Computed values

Task: estimate the SCAN result for Ir<sub>4</sub>Zn<sub>3</sub>In<sub>3</sub> in #10.
Answer: DOS within ~0.2 eV of E<sub>F</sub> 0.390 states/eV per atom

Q: What does WC give for ordered TaZr<sub>0.5</sub>Ti<sub>0.5</sub>Si<sub>2</sub> in #6?
A: The DOS within ~0.2 eV of E<sub>F</sub> is 0.486 states/eV per atom.

Q: What does LAK give for V<sub>5</sub>Ru<sub>4</sub>Ni in #123?
A: The DOS within ~0.2 eV of E<sub>F</sub> is 1.289 states/eV per atom.

Task: estimate the r2SCAN result for TiMn<sub>4</sub>Al in #216 (-4.5% biaxial strain in the (111) plane).
Answer: DOS within ~0.2 eV of E<sub>F</sub> 1.031 states/eV per atom, ΔE vs. the undeformed cell 60.87 meV/atom and average in-plane stress (tensile positive) -18.95 GPa

Task: estimate the r2SCAN result for PdIn<sub>2</sub>SnO<sub>6</sub> in #146.
Answer: DOS within ~0.2 eV of E<sub>F</sub> 0.706 states/eV per atom

Task: estimate the vdW-DF-cx result for delta-MoC.
Answer: DOS within ~0.2 eV of E<sub>F</sub> 0.650 states/eV per atom, average Fermi velocity 5.708 10⁵ m/s and E − E(WC-type) 299.5 meV/atom

Q: What does revTPSS give for Ca<sub>2</sub>TaO<sub>3</sub> in #71?
A: The DOS within ~0.2 eV of E<sub>F</sub> is 0.404 states/eV per atom.

Q: What does BLYP give for TaCoNiAl in #216?
A: The DOS within ~0.2 eV of E<sub>F</sub> is 1.035 states/eV per atom and the average Fermi velocity is 2.191 10⁵ m/s.

Task: estimate the HSE06 result for U<sub>2</sub>AsN<sub>2</sub> in #164.
Answer: DOS within ~0.2 eV of E<sub>F</sub> 0.322 states/eV per atom, spin polarisation of the electronic states near the Fermi level 100 % and maximum site-projected spin moment 1.310 μB
In the lab, it shows an ordered moment of 1.6 μB (for U, 4 K, neutron diffraction).

Task: estimate the PBEsol result for cubic Laves phase ZrCo<sub>2</sub>.
Answer: DOS within ~0.2 eV of E<sub>F</sub> 1.238 states/eV per atom, VRH shear modulus G 96.99 GPa, VRH-averaged elastic modulus E 251.6 GPa, elastic stiffness constant C<sub>11</sub> 310.3 GPa, elastic stiffness constant C<sub>12</sub> 154.8 GPa and elastic stiffness constant C<sub>44</sub> 112.5 GPa
In the lab, it shows a C11 of 233 GPa.

Task: estimate the PBEsol+SOC result for MnCoLi<sub>2</sub> in #123.
Answer: DOS within ~0.2 eV of E<sub>F</sub> 0.668 states/eV per atom, maximum site-projected spin moment 3.019 μB and maximum absolute local orbital moment 0.034 μB

Task: estimate the LDA result for CuCo<sub>3</sub>Al<sub>2</sub> in #123 (on the lattice of TiCo3Al2).
Answer: DOS within ~0.2 eV of E<sub>F</sub> 0.992 states/eV per atom, spin polarisation of the electronic states near the Fermi level -54.98 %, maximum site-projected spin moment 0.497 μB, magnetocrystalline anisotropy energy (positive for an easy axis) -0.015 meV/atom, magneto-crystalline anisotropy energy (MAE) per volume (positive values favour an easy axis) -0.205 MJ/m³ and M<sub>orb</sub> for the most magnetic atomic species 0.023 μB